First-principles data

[LDA] LuAcO3 (lutetium actinium oxide) (Imma, No. 74): volume = 14.6 Å³/atom
[r²SCAN] fluorite-type Al2Pt (Fm-3m, No. 225): volume = 17.1 Å³/atom; vs measured: volume = 17.20 Å³/atom (diffraction)
[GGA-PBE] intermetallic Y2Co7 (R-3m, No. 166): volume = 14.3 Å³/atom
[r²SCAN] intermetallic Ta2Nb4OsAu2 (I4/mmm, No. 139): volume = 17.5 Å³/atom
[r²SCAN] Sc4C3 (scandium carbide) (I-43d, No. 220): volume = 13.3 Å³/atom
[r²SCAN+rVV10] Ca4PtO6 (calcium platinum oxide) (R-3c, No. 167): volume = 12.6 Å³/atom; vs measured: volume = 12.87 Å³/atom (296 K, diffraction)
[r²SCAN] PdF4 (palladium fluoride) (P4_12_12, No. 92): volume = 13.4 Å³/atom; vs measured: PdF4 (Fdd2): volume = 12.57 Å³/atom (diffraction)
[r²SCAN] CaLa2S4 (calcium lanthanum sulfide) (I-42d, No. 122): volume = 23.6 Å³/atom
[GGA-PBEsol] Ba2CoSbO6 (C2/c): volume = 13.1 Å³/atom
[GGA-PBE] Li3GdBr6 (lithium gadolinium bromide) (C2/m, No. 12): volume = 27.8 Å³/atom
[r²SCAN] Ti2SnB (titanium tin boride) (R-3m, No. 166): volume = 15.3 Å³/atom
[r²SCAN] WIrBeB3 (Pmn21), no spin: volume = 9.6 Å³/atom
[r²SCAN+rVV10] Se6I2 (C2, No. 5): volume = 32.0 Å³/atom
[GGA-PBE] Ca2AuC2 (C2/m): volume = 20.3 Å³/atom
[r²SCAN+U] Li2CrO3 (lithium chromium oxide) (Fdd2, No. 43): volume = 8.4 Å³/atom
[r²SCAN+U] Mn7Al2O10 (P1): volume = 13.0 Å³/atom
[r²SCAN+U] NaLaBiFeO6 (P21): volume = 12.8 Å³/atom
[r²SCAN] ThRh2B2 (thorium rhodium boride) (Fddd, No. 70): volume = 14.8 Å³/atom
[r²SCAN] NaLi2AlF6 (sodium lithium aluminum fluoride) (I4_1/acd, No. 142): volume = 10.7 Å³/atom
[r²SCAN+U] UO2 (Pnma): volume = 12.7 Å³/atom; vs measured: UO2 (Fm-3m): volume = 13.63 Å³/atom (diffraction)
[HSE06+D3] matlockite-type SrClF (P4/nmm, No. 129): volume = 19.2 Å³/atom; vs measured: volume = 19.74 Å³/atom (diffraction)
[r²SCAN] U2Os2C (uranium osmium carbide) (Pmmm, No. 47): volume = 16.9 Å³/atom
[r²SCAN] LaScNi2C4 (lanthanum scandium nickel carbide) (C2/m, No. 12): volume = 12.2 Å³/atom
[GGA-PBE] Heusler SnNbNi2: volume = 14.9 Å³/atom; vs measured: volume = 14.58 Å³/atom (diffraction)